monoclinic Bi<sub>2</sub>Sb<sub>4</sub>S<sub>4</sub>Te<sub>5</sub> in Cm was studied in r²SCAN+D3(BJ), where its volume per atom equals 29.9 Å3/atom.

Within DFT (PBEsol), HfTaGe in P4/nmm is found to have a volume per atom of 17.9 Å3/atom.

monoclinic Ru<sub>2</sub>IrRhCo in C2/c was studied in PET-OMat-S (machine-learned potential), where its volume per atom equals 13.4 Å3/atom.

YSc2N3 in Pmmn was studied in PET-OMAD-S (machine-learned potential), where its volume per atom equals 12.2 Å3/atom.

Within DFT (PBEsol), CrAu8 in I4/mmm is found to have a volume per atom of 16.8 Å3/atom.

Within SevenNet-0 (machine-learned potential), orthorhombic YMnFeGe<sub>2</sub> in F222 is found to have a volume per atom of 16.7 Å3/atom.

trigonal TaNi<sub>2</sub>P<sub>2</sub> in P-3m1 was studied in r2SCAN meta-GGA, where its volume per atom equals 13.4 Å3/atom.

BeGeN2 in Pna21 was studied in HSE06 hybrid DFT, where its volume per atom equals 9.1 Å3/atom.

Within HISS, tetragonal Ba<sub>2</sub>SrAlO in P4/mmm is found to have a volume per atom of 31.0 Å3/atom.

orthorhombic TeAsCl in Cmc2<sub>1</sub> was studied in rVV10, where its volume per atom equals 27.6 Å3/atom.

tetragonal PtNiRu<sub>2</sub> in P4mm was studied in DFT (PBEsol), where its volume per atom equals 13.1 Å3/atom.

Within r2SCAN meta-GGA, tetragonal CeCoGe<sub>3</sub> in I4mm is found to have a volume per atom of 17.8 Å3/atom. In experiments on it, the volume is 18.34 Å³/atom (diffraction).

Within r2SCAN meta-GGA, hexagonal La<sub>6</sub>RuSn<sub>2</sub> in P-62m is found to have a volume per atom of 31.3 Å3/atom.

Within r2SCAN meta-GGA, BeZnSn2As4 in I-4 is found to have a volume per atom of 23.7 Å3/atom.

monoclinic Pd<sub>3</sub>Cu<sub>7</sub> in C2/m was studied in MEAM (force field), where its volume per atom equals 12.2 Å3/atom.

cubic ZrTaCo<sub>4</sub> in F-43m was studied in DFT (PBEsol), where its volume per atom equals 12.7 Å3/atom.

Sr4Cu3NiGe2Si2 in Fmm2 was studied in DFT (PBEsol), where its volume per atom equals 21.2 Å3/atom.

Sn4Ge6S2TeSe7 in Pm was studied in DFT (PBEsol), where its volume per atom equals 23.6 Å3/atom.

orthorhombic Ni<sub>2</sub>Rh<sub>2</sub>Pd in Immm was studied in MACE-MPA-0 (machine-learned potential), where its volume per atom equals 13.3 Å3/atom.

tetragonal BaLaTi<sub>2</sub>N<sub>5</sub> in P4/mmm was studied in DFT (PBEsol), where its volume per atom equals 13.9 Å3/atom.

Within PET-OMat-S (machine-learned potential), triclinic RbSb<sub>2</sub>Se<sub>4</sub> in P-1 is found to have a volume per atom of 32.3 Å3/atom.

monoclinic Ni<sub>3</sub>PdTi<sub>4</sub> in Cm was studied in DFT (PBEsol), where its volume per atom equals 13.5 Å3/atom.

Within GAM, monoclinic Ba<sub>4</sub>AlInSn<sub>2</sub>As<sub>2</sub> in Pm is found to have a volume per atom of 39.9 Å3/atom.

orthorhombic Mg<sub>3</sub>Ta<sub>2</sub>TiOs<sub>6</sub> in Cmmm was studied in PET-MAD-S 1.6 (machine-learned potential), where its volume per atom equals 15.3 Å3/atom.

Cu2HgSiSeTe3 in Cm was studied in HSE06 hybrid DFT, where its volume per atom equals 26.8 Å3/atom.

cubic V<sub>4</sub>GaSe<sub>8</sub> was studied in MACE-MPA-0 (machine-learned potential), where its volume per atom equals 20.8 Å3/atom. Experiment gives it a volume of 20.02 Å³/atom (diffraction).

Within DFT (PBEsol), orthorhombic Sc<sub>4</sub>CSe<sub>3</sub> in Cmmm is found to have a volume per atom of 17.8 Å3/atom.

Within PET-OMAD-S (machine-learned potential), rhombohedral BaPt<sub>2</sub>CuGa<sub>4</sub> in R-3m is found to have a volume per atom of 18.7 Å3/atom.

Within rev-vdW-DF2, rhombohedral LaBr<sub>2</sub> in R3m is found to have a volume per atom of 33.2 Å3/atom. Experimentally, LaBr2 (P63/mmc) has a volume of 33.71 Å³/atom (diffraction).

Sc5As4Se in Immm was studied in r2SCAN meta-GGA, where its volume per atom equals 20.5 Å3/atom.

Within r²SCAN+D3(BJ), monoclinic Ta<sub>5</sub>NbC<sub>3</sub>Se<sub>6</sub> in Cm is found to have a volume per atom of 17.3 Å3/atom.

orthorhombic IrF<sub>4</sub> in Fdd2 was studied in r2SCAN meta-GGA, where its volume per atom equals 12.8 Å3/atom.